With GGA-PBEsol, we obtain for a sheet of GeSb2Te4 (+0.75% biaxial strain in its plane) a mean distance to the nearest neighbour of 2.958 Å, a height between the outermost atoms of 10.86 Å, a shortest distance from Ge to its first shell of neighbours of 2.807 Å and a longest distance from Ge to its first shell of neighbours of 2.807 Å.

Calculations on NbCo2 (Fd-3m, #227) with LDA yield a density of states within about 0.2 eV of the Fermi level of 1.496 states/eV per atom.

Calculations on FeCoPt2 (F-43m, #216) with PET-OMat-S (machine-learned potential) yield an energy of formation of 0.03 eV/atom.

With rigid-ion Morse (force field), we obtain for TiSiO4 (P-3m1) (at 2 GPa) a volume of 19.6 Å³/atom.

Calculations on HfZrN2 (P-6m2) (+3.6% uniaxial strain along [0001]) with GGA-PBE yield a volume of 12.2 Å³/atom.

Calculations on Nb2Mo3Co3 (Amm2, #38) with r²SCAN yield a density of states within about 0.2 eV of the Fermi level of 1.171 states/eV per atom.

Calculations on a 2D sheet of SnMgO2 with HSE06@PBE yield an electron affinity of 2.74 eV.

Calculations on HfZr2SiO8 (I-4, #82) with PBE0@PBE yield a computed smallest direct gap of 7.080 eV.

With HSE06@PBE, we obtain for GeO2 (germania) (C2/c, #15) a computed band gap of 4.76 eV. In the lab, GeO2 (rutile, P42/mnm) shows a band gap of 4.68 eV (10 K, optical absorption).

Calculations on AgSbS2 (silver antimony sulfide) (R-3m, #166) with SCAN yield a computed band gap of 0.22 eV. As measured, AgSbS2 (phase not stated) has a band gap of 1.73 eV.

Calculations on Fe4Co3Ni (Im-3m) with GGA-PBE yield a lattice constant a of 5.684 Å, a density of 8.300 g/cm³, a mean distance to the nearest neighbour of 2.461 Å, a shortest distance from Fe to its first shell of neighbours of 2.461 Å and a longest distance from Fe to its first shell of neighbours of 2.461 Å.

Calculations on Cd3F2Br2Cl2 (Fmmm, #69) (uniaxial [001] strain of -1%) with LDA yield a volume of 26.6 Å³/atom.

With LAK, we obtain for rutile hafnia a volume of 12.6 Å³/atom. In experiments on HfO2 (P21/c), the volume is 11.53 Å³/atom (diffraction).

Calculations on TiP2S6 (Fdd2, #43) with MACE-MPA-0 (machine-learned potential) yield a volume of 26.7 Å³/atom. As measured, it has a volume of 24.13 Å³/atom (diffraction).

Calculations on SnHfSi2O8 (Pm) with MACE-MPA-0 (machine-learned potential) yield a lowest optical phonon at the zone centre (negative if imaginary) of 109.1 cm⁻¹.

Calculations on Ti2Si3C5 (R3m, #160) ((0001) plane strained biaxially by -1.2%) with r²SCAN yield a computed smallest direct gap of 1.236 eV.